Computed values

According to DFT-PBE, SrPbTi2O6 in I-42m has an average volume per atom of 12.3 Å3/atom.

According to SevenNet-0 (machine-learned potential), rock salt HfC has an average volume per atom of 12.6 Å3/atom.

At the PET-OMat-S (machine-learned potential) level, IrCoGeSi in P21 shows an average volume per atom of 13.3 Å3/atom.

At the PBE+D3(BJ) level, Hf2ZrS2Se4 in Cm, No. 8 shows an average volume per atom of 23.4 Å3/atom.

According to DFT-PBEsol, MoMnCo2P2 in Pmn21 has an average volume per atom of 11.4 Å3/atom.

According to DFT-PBE, NaH2OCl in Cmcm, No. 63 has an average volume per atom of 14.6 Å3/atom.

According to PET-OMat-S (machine-learned potential), Ta2TiC3 in C2/m, No. 12 has an average volume per atom of 10.9 Å3/atom.

At the SevenNet-l3i5 (machine-learned potential) level, LiFeAs in P4/nmm, No. 129 (remark: doubtful: it relaxed to a cell whose proportions differ from the given one's by over 8%) shows an average volume per atom of 15.1 Å3/atom. As measured, it has a volume of 14.94 Å³/atom (100 K, diffraction).

At the PBE+D3(BJ) level, HfTaPtSe6 in Cm, No. 8 shows an average volume per atom of 22.3 Å3/atom.

At the DFT-PBE level, In4PAs2Sb in Pm, No. 6 shows an average volume per atom of 31.0 Å3/atom.

According to DFT-PBEsol, AlB2-type HfB2 in P6/mmm, No. 191 has an average volume per atom of 9.8 Å3/atom. As measured, it has a volume of 9.90 Å³/atom (diffraction).

At the DFT-PBEsol level, InGaSb2 in P3m1, No. 156 shows an average volume per atom of 31.4 Å3/atom.

At the DFT-r2SCAN level, La4Zr2SiO12 in R-3, No. 148 shows an average volume per atom of 12.7 Å3/atom.

At the PET-OMat-S (machine-learned potential) level, TiSnS4 in Imma, No. 74 shows an average volume per atom of 22.3 Å3/atom.

According to DFT-PBE, Pd2BiSb in P-6m2 has an average volume per atom of 22.2 Å3/atom.

According to DFT-PBE, WRu3O8 in P2/m has an average volume per atom of 10.9 Å3/atom.